At the DFT (r2SCAN) level, the (100) surface plane of tetragonal SSi3Th4 (I4/mmm) shows a surface formation energy of 0.92 J m-2.
At the G0W0 from r2SCAN (with r2SCAN's spin-orbit coupling added) level, trigonal Ag2AlGaO4 (P-3m1) shows a minimum vertical band gap from one-shot GW with spin-orbit coupling of 4.00 eV and a smallest vertical gap minus band gap by single-shot GW including spin-orbit effects of 1.52 eV.
At the DFT (r2SCAN) level, tetragonal C4Hf4Zr (I4/m) shows a ρ of 11.21 g/cc, a signed distance to the hull of all other phases (positive above) of 28 meV/atom, an E_coh of 7.87 eV/atom and a N(EF) of 0.21 per eV per atom.
According to DFT (r2SCAN), rhombohedral AuCa7Ce8H48Re8 (R3m) (remark: the magnetic order is undecided) has a largest site-resolved magnetic moment of 0.87 Bohr magnetons, a magnetic polarization J of 0.08 T and an E(lowest non-FM order) − E(FM) of 0.0 meV per magnetic atom.
At the DFT (r2SCAN) level, tetragonal Dy5Ge2In (I4/mcm) shows an atomic volume of 26.3 A^3/atom.
According to r2SCAN+rVV10, monoclinic BiCuO2 (P21/m) has a hydrogenic acceptor ionization energy EA of 79.1 meV, a hydrogenic acceptor radius of 4.3 angstrom, an ionisation energy of a hydrogen-like donor of 15.7 meV, an effective donor Bohr radius aD of 21.2 angstrom and a static relative permittivity εr screening a point charge of 22.0.
According to DFT (r2SCAN), the (11-1) surface plane of triclinic AlGa3In28O48 (P-1) has a surface formation energy of 1.03 J m-2.
At the DFT (r2SCAN) level, hexagonal Fe3GaNb2 (P63/mmc) shows a shear modulus of elasticity of 87 GPa and a Young modulus of 221 GPa.
At the r2SCAN+D4 level, monoclinic SbSe2 (C2/m) shows a theoretical Eg (direct) of 1.02 eV.
According to DFT (r2SCAN), the (112) surface of Ho2Co2Ga (Immm) has a surface formation energy of 1.35 J m-2.
According to DFT (r2SCAN), Pd3Ge2 (Cmcm) has a shear modulus of elasticity of 48 GPa and a Young modulus of 129 GPa.
According to DFT (r2SCAN), Y3AlSe6 (Cmc21) has a ρ of 4.88 g/cc, a signed distance to the hull of all other phases (positive above) of 12 meV/atom and an E_coh of 5.00 eV/atom.
According to r2SCAN+rVV10, orthorhombic Y2Zn3 (Immm) has a theoretical VBM–CBM gap of 0.00 eV.
According to band alignment (HSE06, as a correction to r2SCAN+rVV10), the (110) surface of Sr2CaTi3O9 (P4/mmm) (atoms: as cut, against: GaAs) has a ΔEc relative to GaAs (HSE06) of -1.71 eV, a HSE06 valence band offset (hole barrier) from GaAs of 3.64 eV and a HSE06 limiting barrier height for carriers from GaAs of -1.71 eV.
According to r2SCAN+rVV10, orthorhombic K2Pd3Te4 (Fmmm) has a magnetic moment of 0.00 Bohr magnetons per atom.
At the DFT (r2SCAN) level, orthorhombic Al4CuMn3 (Pmmm) shows a formation enthalpy of -0.29 eV/atom.
According to DFT (r2SCAN), the (112) surface plane of alpha-molybdenum monoboride (slab: large) has an E_ads(O) from r2SCAN of -1.06 eV.
At the HSE06 with spin-orbit coupling where it matters, at 300 K level, rhombohedral Al4C3 (R-3m) shows an electron density-of-states effective mass (HSE06) of 0.91 m_0.
At the DFT (r2SCAN) level, cobalt at an interstitial site in orthorhombic Gd2O4Sr (Pnma) shows a binding energy Eb of one inserted Co atom of -4.09 eV, a change in cell volume induced by one extra cobalt atom of 21.1 Å³ and a change in total magnetic moment of the cell on adding one Co atom of 1 Bohr magnetons.
In experiments on Al4CoLa (Pmma), the volume is 18.40 Å³/atom (diffraction). At the DFT (r2SCAN) level, orthorhombic Al4CoLa (Pmma) shows an atomic volume of 18.1 A^3/atom.
At the DFT (r2SCAN) level, orthorhombic CuLa4Pd3 (Pmm2) shows a K0 of 64 GPa.
According to r2SCAN+rVV10, orthorhombic Bi3In2Rb3 (Cmcm) has an atomic volume of 38.2 A^3/atom.
According to DFT (r2SCAN), tetragonal HfO24Ra8Ti7 (I4mm) (element: O, face: (1 0 0)) has a surface oxygen vacancy formation energy of 5.61 eV.
According to r2SCAN+rVV10, monoclinic Bi2In4S9 (P21/m) has a magnetic moment of 0.00 Bohr magnetons per atom.
Experimentally, Lu2Ge2O7 (P41212) has a volume of 12.57 Å³/atom (diffraction). According to DFT (LDA), monoclinic Lu2Ge2O7 (lutetium pyrogermanate) (C2/m) has an atomic volume of 13.1 A^3/atom.
According to the study of a defect (r2SCAN+rVV10, against HSE06's band edges), copper at an interstitial site in monoclinic Ag2CdSe2SiTe2 (C2) has a ΔHf of the defect at EF = E_VBM + Eg/2 in its most favorable growth limit of 0.83 eV and an energy to form the interstitial from its elemental reservoir at a mid-gap Fermi level of 0.80 eV.
At the the study of a defect (r2SCAN, against HSE06's band edges) level, hafnium-site lutetium in orthorhombic HfN3Ta (Pnma) shows a ΔHf of the defect at EF = E_VBM + Eg/2 in its most favorable growth limit of 1.78 eV and an E_form (lowest-energy defect site, midgap EF, growth conditions favouring the defect) of 1.78 eV.
At the DFT (r2SCAN) level, monoclinic Au5Pt (C2/m) shows a K0 of 169 GPa.
At the r2SCAN+rVV10 level, MgHgTe2 (R3m) shows an ionisation energy of a hydrogen-like donor of 5.4 meV, an effective donor Bohr radius aD of 100.0 angstrom and a static relative permittivity εr screening a point charge of 13.2.
At the DFT (r2SCAN) level, orthorhombic Ir2Tc (Cmcm) shows an atomic volume of 14.1 A^3/atom.
According to DFT (r2SCAN), the (10-13) surface of Lu2Se (P63/mmc) has a surface formation energy of 0.92 J m-2.
At the DD-r2SCANH level, Dy3TaO7 (C2221) (remark: 4f levels left out) shows a lowest direct band-to-band transition energy minus band gap in DD-r2SCANH of 0.25 eV.